DFT results

triclinic C8H9NSe in P-1, triclinic by r2SCAN+D3(BJ) -> mean atomic volume 10.3 Å³/atom
B2 CoGa, under biaxial strain of +0.75% in the (111) plane by DFT (r2SCAN) -> mean atomic volume 11.6 Å³/atom; vs measured: unstrained CoGa (Pm-3m): volume = 11.92 Å³/atom (diffraction)
orthorhombic ordered Mg0.5Cd0.5O in Pmmn, orthorhombic by DFT-PBEsol -> mean atomic volume 11.3 Å³/atom
orthorhombic Ga3P2As in Immm, orthorhombic by GFN1-xTB (tight binding) -> mean atomic volume 18.8 Å³/atom
C10H12N2O8S2 in P-1, +1% biaxial strain in the (001) plane by PET-OMat-S+D3(BJ) (machine-learned potential) -> mean atomic volume 10.4 Å³/atom; vs measured: unstrained C10H12N2O8S2 (P-1): volume = 10.53 Å³/atom (diffraction)
tetragonal ordered Cd0.5Mg0.5S0.5Te0.5 in I-4m2, tetragonal, under 4 GPa by DFT (r2SCAN) -> mean atomic volume 22.1 Å³/atom
orthorhombic YBiO2Se in Cmcm, orthorhombic by PET-OMAD-S (machine-learned potential) -> mean atomic volume 17.5 Å³/atom
tetragonal Mo2Au in I4/mmm, tetragonal, under 5 GPa by mBEEF -> mean atomic volume 15.4 Å³/atom
BaTlO3 in Pm-3m by r2SCAN-L -> mean atomic volume 16.0 Å³/atom
orthorhombic ScGa3Al2N6 in C222, orthorhombic by PET-OMAD-S (machine-learned potential) -> mean atomic volume 11.5 Å³/atom
cubic tantalum(III) nitride, under 7.5 GPa by hybrid DFT (HSE06) -> mean atomic volume 10.3 Å³/atom; vs measured: TaN (P6/mmm) at ambient pressure: volume = 11.28 Å³/atom (diffraction)
rhombohedral ordered Mg0.5Hg0.25Zn0.25S in R3m, rhombohedral, ordered, space group R3m, 40% unlike pairs by DFT-PBEsol -> mean atomic volume 22.4 Å³/atom
Pd5AuSb in P4/mmm by PET-MAD-S 1.6 (machine-learned potential) -> mean atomic volume 17.1 Å³/atom
monoclinic ordered InZrSe1.5S1.5 in Pm, monoclinic, under biaxial strain of +1% in the (001) plane by hybrid DFT (HSE06) -> mean atomic volume 25.0 Å³/atom
V4InC2As in P-6m2 by PET-OMat-S (machine-learned potential) -> mean atomic volume 12.7 Å³/atom
ScIn2SiS2 in C2/c, at 1 GPa by DFT (r2SCAN) -> mean atomic volume 21.7 Å³/atom
orthorhombic Y4PtGa3 in Imm2, orthorhombic, under 0.5 GPa by DFT-PBEsol -> mean atomic volume 22.6 Å³/atom
Ti2MoGe6 in C222, -1% biaxial strain in the (001) plane by DFT (LDA) -> mean atomic volume 14.6 Å³/atom
CsRb3Rh2Sb4 in Amm2 by MACE-MPA-0 (machine-learned potential) -> mean atomic volume 36.5 Å³/atom
tetragonal CaCrCoC2 in I-4m2, tetragonal by DFT-PBEsol -> mean atomic volume 12.0 Å³/atom
monoclinic FrNa2LiCu2P2 in C2/m, monoclinic, under 1 GPa by DFT-PBEsol -> mean atomic volume 22.0 Å³/atom
tetragonal Ca2HFBr2 in P-4m2, tetragonal by DFT-PBEsol (remark: doubtful: it relaxed to a cell whose proportions differ from the given one's by over 8%) -> mean atomic volume 19.6 Å³/atom
trigonal Nb6C5N in P-31m, trigonal, under biaxial strain of -1.5% in the (0001) plane by PET-OMAD-S (machine-learned potential) -> mean atomic volume 10.6 Å³/atom
MnFe3Al2 in P-3m1 by DFT (r2SCAN) -> mean atomic volume 12.5 Å³/atom